r2SCAN run on MgCd3Zn2O6 (space group Cm), Hg substituting for Cd (site 1 of 3), 1 in 6 finished: a = 18.56 Å, lattice constant b = 3.408 Å, c-axis lattice parameter = 5.240 Å, ⟨d⟩ from the doped site to its 4 NNs = 2.307 Å, volume change per atom = 0.028 %
PBEsol run on Zr4RhGe (space group I422, #97) finished: bulk modulus K = 135 GPa
r2SCAN run on BaPtZn (space group P63/mmc, #194), neutral Zn antisite on the Pt site, pure-element reservoirs, 36-atom supercell finished: energy of formation = 1.75 eV
PET-MAD-S 1.6 (machine-learned potential) run on discandium trisulfide (Sc2S3) (space group Fddd, #70) finished: V/N = 21.4 Å³ per atom
r2SCAN+rVV10 run on 2H-tungsten(IV) telluride, Au replacing W, 1/8 substitution finished: a = 3.536 Å, c-axis lattice parameter = 14.55 Å, ⟨d⟩ from the doped site to its 6 NNs = 2.921 Å, volume change per atom = 2.653 %
optB88-vdW run on Ca2Pt4AgGa3 (space group P-4m2, #115), neutral Pt vacancy (site 3 of 3), pure-element reservoirs, 40-atom supercell (remark: doubtful: it includes the strain energy of another functional's geometry) finished: energy of formation = 0.81 eV
r2SCAN run on Pt2SnBi(11-20) surface (space group P-6m2, #187), 4.2 Å thick film finished: average nearest-neighbor distance ⟨d_NN⟩ = 2.702 Å, slab thickness between the outermost nuclei = 2.861 Å, minimum nearest-neighbour distance = 2.695 Å
HSE06 run on Hf4Zr3N8 (space group C2/m, #12), Mo replacing Zr (site 2 of 2), 1/6 substitution finished: substitutional energy = 3.75 eV
vdW-DF3-opt1 run on InGaS2 (space group P21/m, #11) finished: calculated band gap = 1.04 eV
GFN1-xTB (tight binding) run on SnGe12Si3 (space group Pm, #6), B replacing Ge (site 9 of 12), 1/24 substitution finished: calculated gap between the highest occupied and lowest unoccupied levels = 0.000 eV
r2SCAN run on indium(II) sulfide (InS) (space group Pnnm, #58) finished: a = 4.707 Å, lattice constant b = 10.66 Å, c-axis lattice parameter = 3.964 Å [expt.: a = 4.451, b = 10.65, c = 3.946 Å (orthorhombic, single crystal, 275 K, single-crystal X-ray diffraction, on the paper's own axes)]
SevenNet-0+D3(BJ) (machine-learned potential) run on TeAsI (space group P21/m), neutral As vacancy, 24-atom cell, from the pure elements finished: energy of formation = 0.65 eV